First-principles data

When Cu2 Fe1 Ni9 (P4/mmm, tetragonal) is calculated with PET-OMat-S (machine-learned potential), the elastic stiffness c44 is 124.4 GPa, the Poisson's ratio νH in the Hill approximation is 0.303, the longitudinal sound velocity vl (polycrystalline) is 5.806 km s⁻¹, the polycrystalline shear wave velocity is 3.088 km s⁻¹ and the θD from the mean sound velocity is 462.3 K.

We ran r2SCAN on F4 K1 Sb1 (C2, monoclinic) and found that its B0 is 20 GPa.

When Cs1 Fe1 H6 Rb1 Zn1 (P3m1, trigonal) is calculated with HSE06 (remark: doubtful), the electron effective mass is 1.01 m₀.

When Cu is calculated with CHGNet 0.3.0 (machine-learned potential), the G_VRH is 31.10 GPa, the Young's modulus (Voigt–Reuss–Hill average) is 87.97 GPa, the elastic stiffness c11 is 188.8 GPa, the elastic stiffness c12 is 161.9 GPa, the elastic stiffness c44 is 53.96 GPa and the Poisson's ratio νH in the Hill approximation is 0.414. When Cu (Fm-3m) is measured, the shear modulus is 44 GPa (approximate value), the Young's modulus is 117 GPa (bulk material), the C11 is 168.4 GPa (cubic, single crystal, 298 K), the C12 is 121 GPa (fcc, single crystal), the C44 is 75.7 GPa (fcc) and the Poisson's ratio is 0.35 (fcc, 293 K).

When Mg1 O3 Zr1 (P4mm, tetragonal) is calculated with PBEsol, the average volume per atom is 13.9 Å³ per atom.

When Pd2 Se3 (Cmcm, orthorhombic) is calculated with rev-vdW-DF2, the average volume per atom is 22.7 Å³ per atom.

We ran PET-OMat-S (machine-learned potential) on Ti4Mn3Fe (P4/mmm) (+1% biaxial strain in the (100) plane) and found that its average volume per atom is 13.4 Å³ per atom.

When murchisite (Cr5S6) (P-31c, trigonal) is calculated with r2SCAN (remark: not the ground state), the heat of formation is -0.96 eV/atom.

We ran GFN1-xTB (tight binding) on Mo3 S5 Se1 (P3m1, trigonal) (remark: doubtful: it relaxed to a cell whose proportions differ from the given one's by over 8%) and found that its average volume per atom is 18.1 Å³ per atom.

We ran PBEsol on ordered In0.8Ga0.2Sb (I-4, tetragonal) and found that its G_VRH is 22.21 GPa, its Young's modulus (Voigt–Reuss–Hill average) is 57.09 GPa, its elastic stiffness c11 is 69.24 GPa, its elastic stiffness c12 is 29.21 GPa, its elastic stiffness c13 is 34.33 GPa and its elastic stiffness c33 is 64.57 GPa.

We ran PBEsol on GeSi5 (P3m1) (+2.4% uniaxial strain along [11-20]) and found that its average volume per atom is 20.7 Å³ per atom.

We ran LDA+SOC on Al5 Co1 Ti2 (P4/mmm, tetragonal) (1.5 GPa) and found that its net magnetic moment μ is 0.04 μB/atom.

When Al2 Rh2 Sn1 (P-3m1, trigonal) is calculated with r2SCAN, the elastic stiffness c33 is 254.3 GPa, the elastic stiffness c44 is 57.57 GPa, the Poisson's ratio νH in the Hill approximation is 0.314, the longitudinal sound velocity vl (polycrystalline) is 5.732 km s⁻¹, the polycrystalline shear wave velocity is 2.983 km s⁻¹ and the θD from the mean sound velocity is 388.6 K.

We ran PBEsol on Zn2BiSbO6 (R-3) and found that its average volume per atom is 13.2 Å³ per atom.

We ran WC on nickeline (NiAs) (+0.75% isotropic strain within the (0001) plane) and found that its calculated Eg is 0.00 eV. Experiment gives unstrained NiAs (niccolite, P63/mmc) a band gap of 0 eV (metallic, no gap).

We ran rev-vdW-DF2 on In1 S3 Y1 (Cmc2_1, orthorhombic) and found that its average volume per atom is 25.8 Å³ per atom.

We ran vdW-DF2 on In1 S7 Sb4 (P-3m1, trigonal) (remark: doubtful: it includes the strain energy of another functional's geometry) and found that its heat of formation is -0.27 eV/atom.

We ran MACE-MPA-0 (machine-learned potential) on BaLuCuFeO5 (P4mm) (remark: not the ground state) and found that its average volume per atom is 13.5 Å³ per atom. When BaLuCuFeO5 (P4mm) is measured, the volume is 12.58 Å³/atom (diffraction).

When Ag1 Mn1 Te4 Tl2 (I-42m, tetragonal) is calculated with HSE12s, the net magnetic moment μ is 0.57 μB/atom.

We ran PBEsol on C1 V2 Zr1 (Cmcm, orthorhombic) (+2.4% isotropic strain within the (010) plane) and found that its average volume per atom is 12.9 Å³ per atom.

When Fe1 Pb1 (P6/mmm, hexagonal) (120-degree spin ordering) is calculated with PBEsol (remark: doubtful), the relative energy ΔE (FM start = 0) is 188.2 meV per Fe atom.

When ordered K0.5Na0.5TaO3 (Amm2, orthorhombic) (7.5 GPa) is calculated with GLLB-SC, the calculated Eg is 4.64 eV.

When At1 Cl2 I1 (P-1, triclinic) is calculated with r2SCAN+D4, the average volume per atom is 35.9 Å³ per atom.

When Pb2HfSnO6 (Fm-3m) is calculated with rSCAN (remark: doubtful: it includes the strain energy of another functional's geometry), the heat of formation is -2.23 eV/atom.